Compound; Symmetry; Case; Theory; Remark; Result; experiment
tetragonal chromium(II) selenide; P4/nmm; -; LDA; the magnetic order is undecided; total magnetic moment per atom 0.16 μB per atom; -
orthorhombic silver aluminum disulfide; Cmmm; -; HSE06; -; atomic volume 22.9 A^3/atom; AgAlS2 (P3m1): volume = 18.14 Å³/atom (diffraction)
rhombohedral B1 Ir3 Rh3 Y2; R3m; -; r2SCAN; -; "mass density 13.00 g/cc; decomposition energy (negative if stable) 14 meV atom⁻¹; cohesive energy per atom 6.53 eV atom⁻¹; DOS at E_F 0.50 per eV per atom"; -
hexagonal B1 C1 Na1; P-6m2; -; r2SCAN+rVV10; -; heat of formation -0.12 eV atom⁻¹; -
rhombohedral K1 Li6 O6 Sb1; R-3m; -; PBE; -; heat of formation -1.84 eV atom⁻¹; -
Ba3BiMn3N3; Fmmm; -; r2SCAN; -; total magnetic moment per atom 0.00 μB per atom; -
cubic Fe1 Ir1 Ti2; Fm-3m; -; r2SCAN; -; "highest magnetic moment on any atom 1.97 μ_B; J_s 0.18 T; magnitude of the spin polarisation P at the Fermi energy 52 %; lowest energy among non-FM spin configurations, referenced to FM 38.2 meV per magnetic atom"; -
rhombohedral copper(III) fluoride; R-3c; compare: mixture; PBE against the same mixture; -; PBE decomposition energy E_d (compound minus competing-phase mixture) -87 meV atom⁻¹; -
rhombohedral Br6 Cu1 Nb1; R-3; -; r2SCAN+D4, harmonic; -; "lowest optical phonon frequency ω_opt(Γ) in r2SCAN (< 0 if imaginary) 21 cm⁻¹; highest Γ-point phonon frequency without LO-TO splitting (r2SCAN) 222 cm⁻¹; lowest cell-doubling phonon frequency (r2SCAN, negative if imaginary) 32 cm⁻¹; r2SCAN most negative phonon frequency (0 if no imaginary modes) 0 cm⁻¹; highest lattice vibrational frequency from the r2SCAN meta-GGA 271 cm⁻¹; r²SCAN mean phonon frequency 114 cm⁻¹"; -
Ag2O; P3121; -; PBE; -; "mass density 8.66 g/cc; decomposition energy (negative if stable) 101 meV atom⁻¹; cohesive energy per atom 2.71 eV atom⁻¹; DOS at E_F 0.27 per eV per atom"; Ag2O (Pn-3m): density = 7200 kg/m³, cohesive energy = 849.32 kJ/mol (298 K)
tetragonal Ce2 Ir4 P1 Si3; P4mm; -; PBE; -; bulk modulus B_0 171 GPa; -
Na4FeO2F3; C2/m; transition: Curie; r2SCAN+U fit to orders; -; Weiss constant from a fit to ordered spin states 27 K; -